DFT results

tetragonal Sr2CuO2Cl2 (I4/mmm) by GGA-PBEsol => magnetization M 0.0 Bohr magnetons per atom
pyrite-type NiS2 (Pa-3) by rVV10 (remark: in its own antiferromagnetic order) => magnetization M 0.0 Bohr magnetons per atom
Ni2MnIn (Fm-3m) by revPBE => magnetization M 1.1 Bohr magnetons per atom [expt.: saturation moment per atom = 1.028 μB (5 K, SQUID magnetometry)]
beta-tungsten oxide (W10O29) by revPBE+D3 (remark: D3 may have made this false) => magnetization M 0.0 Bohr magnetons per atom
orthorhombic cerium telluride CeTe3 (Cmcm) by rev-vdW-DF2 (remark: in its own antiferromagnetic order) => magnetization M 0.0 Bohr magnetons per atom
LaV2Al20 (Fd-3m) by r2SCAN+D3 => magnetization M 0.0 Bohr magnetons per atom
monoclinic sodium iridium oxide Na2IrO3 (C2/m) by HSE06+D3 => magnetization M 0.2 Bohr magnetons per atom
UAl3 (Pm-3m) by vdW-DF-cx (remark: in its own antiferromagnetic order) => magnetization M 0.0 Bohr magnetons per atom
Cr2N (P-31m) by GGA-PBEsol => magnetization M 0.0 Bohr magnetons per atom
hexagonal iridium silicide IrSi3 (P63mc) by HSE06+D3 => magnetization M 0.0 Bohr magnetons per atom
A15 Cr3Ga (Pm-3n) by MS2 (remark: in its own antiferromagnetic order) => magnetization M 0.0 Bohr magnetons per atom
orthorhombic cobalt boride CoB (Pnma) by vdW-DF2 => magnetization M 0.0 Bohr magnetons per atom